First-principles data

Q: What does PBE+D3(BJ) give for trigonal Te (space group P3121) (+2.4% biaxial strain in the (0001) plane) (remark: without LO-TO splitting)?
A: The highest zone-center phonon frequency is 129 cm-1.
In the lab, unstrained Te (P3221) shows a highest zone-centre phonon of 141 cm⁻¹ (Raman at room temperature).

Q: What does MS2 give for Ta2NbMoC4 (space group R3m) (remark: doubtful: it includes the strain energy of another functional's geometry)?
A: The formation energy is -0.37 eV/atom.

Task: estimate the DFT (PBEsol) result for Pb2Bi (space group P6_3/mmc).
Answer: calculated band gap 0.00 eV

Q: What does PBE+D3 give for zinc-blende mercury selenide (space group F-43m)?
A: The shear modulus (Hill average) is 11.37 GPa, the Young's modulus (Hill average) is 31.63 GPa, the elastic constant C11 is 55.70 GPa, the elastic constant C12 is 44.60 GPa and the elastic constant C44 is 18.30 GPa.
In experiments on HgSe (F-43m), the shear modulus is 14.8 GPa (isotropic average of measured elastic constants), the C11 is 61 GPa (300 K), the C12 is 46.4 GPa (ultrasonic) and the C44 is 22.7 GPa (zinc blende, 292 K, ultrasound).

Task: estimate the DFT-LDA result for SnSiC2 (space group P6_3mc) (ε_[11-20] = +0.75%, uniaxial).
Answer: mean electron effective mass 0.36 m_e

Task: estimate the SevenNet-l3i5+D3(BJ) (machine-learned potential) result for B5P2As2Sb (space group Imm2) (remark: without LO-TO splitting).
Answer: highest zone-center phonon frequency 715 cm-1

Q: What does DFT (PBE) give for TiWO5 (space group Amm2) (uniaxially strained by +4.5% along [001], zero transverse strain) (remark: doubtful)?
A: The density of states within about 0.2 eV of the Fermi level is 0.072 states/eV per atom.

Task: estimate the PBE+D3(BJ) result for AuAlI4 (space group R-3m).
Answer: formation energy -0.43 eV/atom

Q: What does revPBE give for PdTe2 (space group P-3m1) (at 8 GPa)?
A: The density of states within about 0.2 eV of the Fermi level is 0.449 states/eV per atom and the mean Fermi velocity is 7.276 10⁵ m/s.

Q: What does HSE06@PBE give for 2H-silicon carbide (ε_[11-20] = -2.25%, uniaxial)?
A: The calculated smallest direct gap is 5.138 eV.
Experimentally, unstrained SiC (cubic, F-43m) has a smallest direct gap of 6.0 eV (300 K).

Task: estimate the PBE+D3(BJ) result for ZrSnS4 (space group P-3m1) (remark: without LO-TO splitting).
Answer: highest zone-center phonon frequency 352 cm-1

Task: estimate the DFT (PBEsol) result for Mo2N (space group I41/amd).
Answer: formation energy -0.43 eV/atom
In experiments on it, the formation enthalpy is -81.89 kJ/mol (powder, 298 K, combustion calorimetry).

Task: estimate the DFT (PBEsol) result for Ga2Al2P3As (space group Amm2) (+3.6% [001]/[010] shear strain) (remark: doubtful).
Answer: static dielectric constant 12.1

Task: estimate the DFT (PBEsol) result for Heusler LiPd2Ge.
Answer: volume 13.4 Å³/atom

Q: What does PBE+D3(BJ) give for a nanosheet of Bi2Sb2SeTe5 (uniaxially strained by +3% along a shortest lattice vector)?
A: The energy relative to the unstrained cell is 4.789 meV/atom and the uniaxial stress, positive in tension is 1.619 N/m.

Task: estimate the DFT (PBEsol) result for Al3P2As (space group P3m1).
Answer: hole mass (harmonic mean over directions) 0.307 m_e, shear modulus (Hill average) 43.60 GPa, Young's modulus (Hill average) 111.0 GPa, elastic constant C11 148.5 GPa and elastic constant C12 52.97 GPa

Task: estimate the PET-OMat-S (machine-learned potential) result for hcp iridium (space group P6_3/mmc) (P = 20 GPa) (remark: without LO-TO splitting).
Answer: highest zone-center phonon frequency 223 cm-1

Q: What does MACE-MPA-0 (machine-learned potential) give for LiIn2Sn (space group Fm-3m)?
A: The formation energy is -0.09 eV/atom.

Q: What does MACE-MPA-0+D3(BJ) (machine-learned potential) give for In3GaSe3S (space group P3m1) (+2.25% biaxial strain in the (0001) plane)?
A: The energy relative to the unstrained cell is 8.114 meV/atom and the mean in-plane stress, positive in tension is 1.950 GPa.

Task: estimate the DFT (PBE) result for MgGaAlO4 (space group Imma) (-2% biaxial strain in the (001) plane).
Answer: mean electron effective mass 0.33 m_e

Task: estimate the r2SCAN meta-GGA result for BeCoCrO4 (space group Pnma).
Answer: net magnetic moment 0.43 μB/atom

Q: What does rigid-ion Morse (force field) give for MgZnO2 (space group R-3m) (+1.5% (0001) biaxial strain)?
A: The lowest optical phonon at the zone centre (negative if imaginary) is 184.2 cm⁻¹.

Q: What does WC give for niobium pentoxide (Nb2O5) (space group Pmmn) (remark: doubtful: it includes the strain energy of another functional's geometry)?
A: The energy relative to the I4/mmm structure is -138.6 meV/atom.

Q: What does MS2 give for Mg3HgSe2Te2 (space group Pmmm)?
A: The formation energy is -0.77 eV/atom.